{"compound": "Cr3Co4Zn", "space_group": "R-3m", "method": "MACE-MPA-0 (machine-learned potential)", "remark": "without LO-TO splitting", "highest-frequency Γ mode without LO–TO splitting [cm-1]": 230}
{"compound": "tetragonal CoRhPt4Al6", "space_group": "I4/mmm", "method": "PET-OMat-S (machine-learned potential)", "remark": "without LO-TO splitting", "highest-frequency Γ mode without LO–TO splitting [cm-1]": 338}
{"compound": "AgMn2GaTe4", "space_group": "I-42m", "method": "HSE", "remark": "without LO-TO splitting", "highest-frequency Γ mode without LO–TO splitting [cm-1]": 201}
{"compound": "cubic Ag2Sb", "space_group": "Fm-3m", "method": "HSE", "remark": "without LO-TO splitting", "highest-frequency Γ mode without LO–TO splitting [cm-1]": 132}
{"compound": "RbMgSb", "space_group": "P4/nmm", "method": "PET-OMat-S+D3(BJ) (machine-learned potential)", "remark": "without LO-TO splitting", "highest-frequency Γ mode without LO–TO splitting [cm-1]": 261}
{"compound": "tetragonal CaSnTe2", "space_group": "P4/mmm", "method": "PET-MAD-S 1.6 (machine-learned potential)", "remark": "without LO-TO splitting", "highest-frequency Γ mode without LO–TO splitting [cm-1]": 164}
{"compound": "monoclinic ordered AgGaSe0.5S0.5Te", "space_group": "C2", "system": "-0.5% (001) biaxial strain", "method": "r²SCAN", "remark": "without LO-TO splitting", "highest-frequency Γ mode without LO–TO splitting [cm-1]": 322}
{"compound": "AgAl", "space_group": "P213", "method": "r²SCAN", "remark": "without LO-TO splitting", "highest-frequency Γ mode without LO–TO splitting [cm-1]": 279}
{"compound": "tetragonal ZnSc2ZrN4", "space_group": "I-4", "method": "r²SCAN", "remark": "without LO-TO splitting", "highest-frequency Γ mode without LO–TO splitting [cm-1]": 691}
{"compound": "orthorhombic Ga4PBiSb2", "space_group": "Pmm2", "method": "SevenNet-0 (machine-learned potential)", "remark": "without LO-TO splitting", "highest-frequency Γ mode without LO–TO splitting [cm-1]": 288}
{"compound": "CsCl-type LiHg", "space_group": "Pm-3m", "method": "GGA-PBEsol", "remark": "without LO-TO splitting", "highest-frequency Γ mode without LO–TO splitting [cm-1]": 275}
{"compound": "tetragonal VRhZn", "space_group": "P4/nmm", "system": "-3% equibiaxial strain in (001), other strain components zero", "method": "PET-OMAD-S (machine-learned potential)", "remark": "without LO-TO splitting", "highest-frequency Γ mode without LO–TO splitting [cm-1]": 343}
{"compound": "rhombohedral AuCuF6", "space_group": "R-3", "method": "PET-MAD-S 1.6 (machine-learned potential)", "remark": "without LO-TO splitting", "highest-frequency Γ mode without LO–TO splitting [cm-1]": 543}
{"compound": "orthorhombic CuGaSeTe", "space_group": "I212121", "system": "+2.4% equibiaxial strain in (100), other strain components zero", "method": "r²SCAN", "remark": "without LO-TO splitting", "highest-frequency Γ mode without LO–TO splitting [cm-1]": 208}
{"compound": "cubic ZnTe", "space_group": "F-43m", "system": "shear strain of +3% between the [001] and [110] directions", "method": "r²SCAN", "remark": "without LO-TO splitting", "highest-frequency Γ mode without LO–TO splitting [cm-1]": 179, "lab value": "unstrained ZnTe (zinc blende, F-43m): highest zone-centre phonon = 177 cm⁻¹ (single crystal, 300 K, off-resonance Raman)"}
{"compound": "orthorhombic NbSi2", "space_group": "Cmcm", "method": "HSE", "remark": "without LO-TO splitting", "highest-frequency Γ mode without LO–TO splitting [cm-1]": 446}
{"compound": "orthorhombic ordered Hf0.5Zr0.5O2", "space_group": "Cmmm", "method": "PET-OMAD-S (machine-learned potential)", "remark": "without LO-TO splitting", "highest-frequency Γ mode without LO–TO splitting [cm-1]": 761}
{"compound": "CsCl-type MnRh", "system": "+1.6% (110) biaxial strain", "method": "r²SCAN", "remark": "without LO-TO splitting", "highest-frequency Γ mode without LO–TO splitting [cm-1]": 234}
{"compound": "beta-BeO", "method": "GGA-PBEsol", "remark": "without LO-TO splitting", "highest-frequency Γ mode without LO–TO splitting [cm-1]": 967, "lab value": "BeO (bromellite, P63mc): highest zone-centre phonon = 1097 cm⁻¹ (Raman)"}
{"compound": "rhombohedral SrB2PtO6", "space_group": "R-3", "method": "GGA-PBEsol", "remark": "without LO-TO splitting", "highest-frequency Γ mode without LO–TO splitting [cm-1]": 1263}
{"compound": "tetragonal ordered Zr0.25Hf0.75N", "space_group": "I4/mmm", "method": "PET-MAD-S 1.6 (machine-learned potential)", "remark": "without LO-TO splitting", "highest-frequency Γ mode without LO–TO splitting [cm-1]": 514}
{"compound": "orthorhombic Mo4Rh3Pt", "space_group": "Fmm2", "method": "GGA-PBEsol", "remark": "without LO-TO splitting", "highest-frequency Γ mode without LO–TO splitting [cm-1]": 255}
{"compound": "Mg2ZrPt4Ge", "space_group": "P4/mmm", "method": "SevenNet-0 (machine-learned potential)", "remark": "without LO-TO splitting", "highest-frequency Γ mode without LO–TO splitting [cm-1]": 276}
{"compound": "orthorhombic Ag4Cd", "space_group": "Immm", "method": "r²SCAN", "remark": "without LO-TO splitting", "highest-frequency Γ mode without LO–TO splitting [cm-1]": 146}